First-principles data

YGa<sub>2</sub>AlN<sub>4</sub> [No. 6], uniaxial [100] strain of +1.6%, laterally clamped; PET-OMat-S (machine-learned potential); ΔE vs. the undeformed cell 2.327 meV atom⁻¹; uniaxial stress σ (positive in tension) 3.657 GPa
AgBiPCl, 2D sheet, under an in-plane biaxial strain of -1%; PBEsol; ΔE vs. the undeformed cell 1.600 meV atom⁻¹; average in-plane stress (tensile positive) -0.621 N/m
Ge2STe [Pm], -1% biaxial strain in the (001) plane; PBEsol; cell volume per atom 23.6 A^3/atom
ReMo<sub>3</sub>SSe<sub>7</sub> [No. 156]; GFN1-xTB (tight binding) (remark: doubtful: it relaxed to a cell whose proportions differ from the given one's by over 8%); computed band gap E<sub>g</sub> 0.00 eV
Mo<sub>3</sub>SnS<sub>4</sub>Se<sub>4</sub> [No. 25]; WC; mean density of states in a window of roughly ±0.4 eV centred on E<sub>F</sub> 0.237 states/eV per atom
Ta<sub>3</sub>NbC<sub>4</sub> [No. 221]; PBE; ΔE<sub>f</sub> -0.63 eV per atom
thortveitite-type In<sub>2</sub>Ge<sub>2</sub>O<sub>7</sub>, -1% [010] uniaxial strain; PET-OMat-S (machine-learned potential); cell volume per atom 13.4 A^3/atom [lab value: unstrained In2Ge2O7 (C2/m): volume 12.54 Å³/atom (diffraction)]
Pb<sub>2</sub>SbVO<sub>6</sub> [No. 38]; r2SCAN; computed E<sub>g</sub>^dir 1.308 eV
Sc4TiN4P [Cm]; MACE-MPA-0 (machine-learned potential); cell volume per atom 12.3 A^3/atom
SD-Li<sub>2</sub>PNO<sub>2</sub>, biaxial ε<sub>∥</sub> = +3%, (010) plane; revPBE+D3(BJ); ΔE vs. the undeformed cell 10.63 meV atom⁻¹; avg. in-plane stress (+ = tension) 5.820 GPa
K<sub>2</sub>TaNbO<sub>6</sub> [No. 160]; rev-vdW-DF2; computed E<sub>g</sub>^dir 1.950 eV
MnFe<sub>2</sub>Pt<sub>4</sub>Ni<sub>5</sub> [No. 47], +2% [100] uniaxial strain; SevenNet-l3i5 (machine-learned potential); cell volume per atom 13.0 A^3/atom
Hf<sub>2</sub>S<sub>2</sub>SeTe [No. 156]; r²SCAN+rVV10; mean density of states in a window of roughly ±0.2 eV centred on E<sub>F</sub> 0.190 states/eV per atom
FeCo<sub>2</sub>NiB<sub>4</sub> [No. 38], +2.4% [001] uniaxial strain; r2SCAN; cell volume per atom 7.8 A^3/atom
Sc<sub>3</sub>GaN<sub>4</sub> [No. 166], +0.75% [11-20] uniaxial strain; PBEsol (remark: doubtful: the gap is so narrow that the bands may be inverted); effective mass of electrons 0.36 mₑ
KZnLaH<sub>6</sub> [No. 156]; r2SCAN; ΔE<sub>f</sub> -0.34 eV per atom
In<sub>3</sub>AlNSb<sub>3</sub> [No. 25], biaxial ε<sub>∥</sub> = +1%, (001) plane; PBE; cell volume per atom 29.0 A^3/atom
orthorhombic LaVO<sub>3</sub>, biaxial ε<sub>∥</sub> = -0.5%, (001) plane; SevenNet-0 (machine-learned potential); cell volume per atom 12.6 A^3/atom [lab value: unstrained LaVO3 (Pnma): volume 12.08 Å³/atom (diffraction)]
GeCN<sub>2</sub>O [No. 4], +0.75% [100]/[010] shear strain; PBEsol; ΔE vs. the undeformed cell 0.173 meV atom⁻¹; shear stress τ 0.771 GPa
chalcopyrite AgInS<sub>2</sub> [No. 122], biaxial ε<sub>∥</sub> = -2%, (110) plane; r²SCAN+rVV10; effective mass of electrons 0.13 mₑ
SbGaNP [No. 6], uniaxial [001] strain of +1.5%, laterally clamped; r²SCAN+D4; mean density of states in a window of roughly ±0.2 eV centred on E<sub>F</sub> 0.093 states/eV per atom
NbVMoO<sub>8</sub> [No. 8], +1% [001] uniaxial strain; r2SCAN; d<sub>max</sub> from V to its first coordination shell 1.725 Å; average transverse strain -0.155 %
ZnSiN<sub>2</sub> [No. 160], under 3 GPa pressure; PET-OMAD-S+D3(BJ) (machine-learned potential); cell volume per atom 10.1 A^3/atom
TiO2-II [Pbcn], -0.5% uniaxial strain along [001]; LDA; effective mass of electrons 1.93 mₑ [lab value: unstrained TiO2 (anatase, I41/amd): electron mass 1 m_e (single crystal)]